First-principles data

With DFT (PBEsol), we obtain for Cd1 Pb4 S5 in Immm a ΔH$_{f}$ of -0.53 eV per atom.
Calculations on Co2 Ni5 Ru3 in R$\bar{3}$m with MACE-MPA-0 (machine-learned potential) yield an elastic tensor component C$_{11}$ of 379.2 GPa, an elastic tensor component C$_{12}$ of 184.0 GPa, an elastic tensor component C$_{13}$ of 130.2 GPa, an elastic tensor component C$_{33}$ of 394.5 GPa and an elastic tensor component C$_{44}$ of 37.63 GPa.
With revTPSS, we obtain for Mn4 Nb1 Ti3 in Pmmm a calculated bandgap of 0.00 eV.
Calculations on VPd2 in Immm (+1% biaxial strain in the (010) plane) with DFT (PBEsol) yield a volume per atom of 13.9 Å3/atom. Measurements on unstrained VPd2 (Immm) find a volume of 14.18 Å³/atom (diffraction).
With DFT (PBEsol), we obtain for Au1 La1 in P6$_{3}$/mmc a volume per atom of 29.1 Å3/atom.
Calculations on B4 Ca2 Ga1 O14 Sc3 in R3 with DFT (PBEsol) yield a volume per atom of 14.8 Å3/atom.
Calculations on ordered In$_{0.5}$Ga$_{0.5}$Se in P4/mmm with optPBE-vdW (remark: without LO-TO splitting) yield an ω$_{max}$(Γ) of 145 cm-1.
With SevenNet-l3i5 (machine-learned potential), we obtain for Fe3Au8 in C2/m (on the lattice of Fe3Pd8) a compression modulus of 320 GPa.